{"compound": "CdSe", "space_group": "No. 225", "observed": "bulk modulus = 74 GPa (6-coordinate, high-pressure phase)", "method": "DFT-PBE", "B_0 [GPa]": 61}
{"compound": "hexagonal Rb3Sb", "space_group": "P63/mmc", "system": "-3% uniaxial strain along [1-100]", "observed": "unstrained Rb3Sb (β, Fm-3m): band gap = 1.0 eV", "method": "PBE0@PBE", "calculated band gap E_g [eV]": 1.26}
{"compound": "Pd5InAs", "space_group": "No. 123", "system": "biaxially strained by +2% in the (001) plane", "method": "PW91", "calculated band gap E_g [eV]": 0.00}
{"compound": "marcasite-type RuAs2", "space_group": "No. 58", "system": "biaxially strained by +2.4% in the (001) plane", "observed": "unstrained RuAs2 (Pnnm): volume = 16.61 Å³/atom (diffraction)", "method": "DFT-PBEsol", "V/N [Å3/atom]": 17.2}
{"compound": "HgZnPI", "space_group": "No. 25", "system": "biaxially strained by -1% in the (001) plane", "method": "mBJ", "electron effective mass [mₑ]": 0.24}
{"compound": "Fe5Co4Ni", "space_group": "No. 166", "method": "DFT-PBEsol", "calculated band gap E_g [eV]": 0.00}
{"compound": "Ti3MoSi4", "space_group": "No. 6", "method": "MACE-MPA-0 (machine-learned potential)", "formation energy [eV per atom]": -0.66}
{"compound": "BaIn2Si2", "space_group": "No. 99", "method": "PET-OMat-S (machine-learned potential)", "formation energy [eV per atom]": -0.02}
{"compound": "LaPd2Ge3", "space_group": "No. 191", "method": "PET-OMat-S (machine-learned potential)", "Voigt–Reuss–Hill shear modulus [GPa]": 19.44, "Young's modulus E in the Hill approximation [GPa]": 54.59, "C11 [GPa]": 121.5, "C12 [GPa]": 85.19, "C13 [GPa]": 71.47, "C33 [GPa]": 156.9}
{"compound": "Na2LiSbO4", "space_group": "No. 187", "method": "SevenNet-0 (machine-learned potential)", "formation energy [eV per atom]": -1.36}
{"compound": "Ta2TiSi6", "space_group": "C222", "system": "-3% uniaxial strain along [010]", "method": "DFT-r2SCAN", "DOS near E_F (about ±0.2 eV) [states/eV per atom]": 0.212}
{"compound": "MgCdZn2O4", "space_group": "No. 111", "method": "DFT-PBE", "V/N [Å3/atom]": 13.3}
{"compound": "Mo4SeTe7", "space_group": "P3m1", "method": "DFT-r2SCAN", "remark": "doubtful: it includes the strain energy of another functional's geometry", "formation energy [eV per atom]": -0.33}
{"compound": "Pd3Cu", "space_group": "No. 65", "method": "PET-OMat-S (machine-learned potential)", "Voigt–Reuss–Hill shear modulus [GPa]": 47.45, "Young's modulus E in the Hill approximation [GPa]": 129.6, "ν_H": 0.366, "polycrystalline P-wave velocity [km s⁻¹]": 4.527, "transverse sound velocity v_t of the polycrystalline aggregate [km s⁻¹]": 2.083, "Debye temperature from elastic constants [K]": 286.4}
{"compound": "Zr3TiO6Se2", "space_group": "No. 6", "system": "at p = 3 GPa", "method": "DFT-PBE", "V/N [Å3/atom]": 14.9}
{"compound": "Pb2ZrTiO6", "space_group": "No. 38", "method": "AM05", "calculated band gap E_g [eV]": 2.73}